## Pb5HgSe6 in No. 12
GFN1-xTB (tight binding) results
lowest Γ-point phonon frequency excluding acoustic modes (imaginary reported as negative): 35.32 cm^-1

## Ru3NiCo3 in No. 160
PET-OMat-S (machine-learned potential) results
formation energy from the elements: 0.2 eV/atom

## ZrSn2S6 in No. 164
rev-vdW-DF2 results
bulk modulus B_0: 36 GPa

## C13H9NSe in No. 19
r2SCAN+D3(BJ) results
longest C bond length in the first coordination shell: 1.451 Å

## Mg2La3In in No. 65
MACE-MPA-0 (machine-learned potential) results
average volume per atom: 31 Å^3/atom

## orthorhombic perovskite CaTiO3
r²SCAN results
theoretical direct band gap: 2.825 eV
expt.: smallest direct gap 3.5 eV (orthorhombic perovskite, Gamma-Gamma, approximate)

## Bi2Te3-type In2Te3, at 0.5 gigapascals
DFT-LDA results
average volume per atom: 29 Å^3/atom
expt.: In2Te3 (F-43m) at ambient pressure: volume 35.18 Å³/atom (diffraction)

## Ru2CoAl in No. 123
r²SCAN results
theoretical VBM–CBM gap: 0.0 eV

## ordered Ga0.875Al0.125Te0.375Se0.625 in No. 156, (0001) in-plane biaxial strain of -1.5%
r2SCAN+D3(BJ) results
hole eff. mass (directional harmonic avg.): 0.290 mₑ
energy relative to the unstrained structure: 4.455 meV/atom
avg. in-plane stress (+ = tension): -1.773 GPa

## SrZrIrAl in No. 216
GGA-PBEsol results
remark: without LO-TO splitting
highest optical phonon frequency at Γ: 263 cm^-1

## lithium niobate-type MgTiO3, (0001) in-plane biaxial strain of +1%
GGA-PBEsol results
average volume per atom: 10 Å^3/atom
expt.: unstrained MgTiO3 (R-3): volume 10.25 Å³/atom (diffraction)

## Sc3InO6 in R3, on the lattice of Sc3VO6
HSE results
onset of the high-absorption region (α ≥ 10/μm): 6.387 eV
R at 589 nm: 11.21 %
RI at 589 nm: 2.006
absorption index k at 589 nm: 0.000
RI at 193 nm: 2.865
absorption index k at 193 nm: 0.172